DFT results

PtPN (P2₁3)
functional: HSE06 hybrid DFT
volume: 12.0 Å³ per atom

Na₂H₆PtO₆ (P-3)
functional: MACE-MPA-0+D3(BJ) (machine-learned potential)
volume: 8.9 Å³ per atom
experiment: volume = 9.33 Å³/atom (diffraction)

Os₂Ca₂SiGeC (Cm)
functional: r2SCAN meta-GGA
volume: 17.8 Å³ per atom

InO (Immm)
functional: PET-OMat-S (machine-learned potential)
volume: 19.0 Å³ per atom

MgWRh2 (P4/mmm), +4.5% biaxial strain in the (100) plane
functional: DFT (PBEsol)
volume: 15.6 Å³ per atom

SnCeO₄ (P4/mmm)
functional: optPBE-vdW
volume: 12.7 Å³ per atom

Bi2O2Se (I4/mmm)
functional: PET-MAD-S 1.6 (machine-learned potential)
volume: 18.6 Å³ per atom
experiment: volume = 18.49 Å³/atom (diffraction)

Li₂Ge₄Sb₅As (Cm)
functional: DFT (PBEsol)
volume: 27.7 Å³ per atom

MoY₂O₂ (I4/mmm)
functional: DFT (PBEsol)
remark: not the ground state
volume: 18.2 Å³ per atom

WZn₂CuAs₄ (I-42m)
functional: HSE06 hybrid DFT
volume: 22.6 Å³ per atom

Sn2ZrSe6 (R-3)
functional: r2SCAN+D3(BJ)
volume: 26.5 Å³ per atom

AlB2-type TaB₂ (P6/mmm)
functional: HSE06 hybrid DFT
volume: 9.1 Å³ per atom
experiment: volume = 8.93 Å³/atom (diffraction)

Sn₆STe₅ (P-3m1), biaxial ε_∥ = -3%, (10-10) plane
functional: DFT (PBEsol)
volume: 28.8 Å³ per atom

InIrZrMg (F-43m)
functional: PET-OMat-S (machine-learned potential)
volume: 18.2 Å³ per atom

PdMn (Cmmm)
functional: DFT (PBEsol)
remark: not the ground state
volume: 14.3 Å³ per atom
experiment: PdMn (P4/mmm): volume = 14.84 Å³/atom (diffraction)

Au₂Mo₃Ta (Amm2)
functional: r2SCAN meta-GGA
volume: 16.5 Å³ per atom

Zn₃Ca₂ (P-3m1)
functional: PET-OMat-S (machine-learned potential)
volume: 26.5 Å³ per atom

CuCa₂O₃ (Immm), biaxial ε_∥ = +1%, (100) plane
functional: HSE06 hybrid DFT
volume: 12.7 Å³ per atom
experiment: unstrained CuCa2O3 (Immm): volume = 12.56 Å³/atom (diffraction)

HfMoCN (P-6)
functional: BEEF-vdW
volume: 12.1 Å³ per atom

Co₃WTi₄ (P4/mmm)
functional: MS0
volume: 13.6 Å³ per atom

Cu₃AsTe₂Se₂ (C2)
functional: HSE06 hybrid DFT
volume: 24.1 Å³ per atom

TiCo2Ga (Fm-3m), +3% biaxial strain in the (001) plane
functional: SevenNet-l3i5 (machine-learned potential)
volume: 12.6 Å³ per atom
experiment: unstrained TiCo2Ga (Fm-3m): volume = 12.47 Å³/atom (diffraction)

NbCsNa₂O₄ (I-42m), biaxial ε_∥ = -1%, (001) plane
functional: BLYP+D3(BJ)
volume: 17.4 Å³ per atom

Ga3Al3P4Bi2 (Pmm2)
functional: DFT (PBEsol)
volume: 23.5 Å³ per atom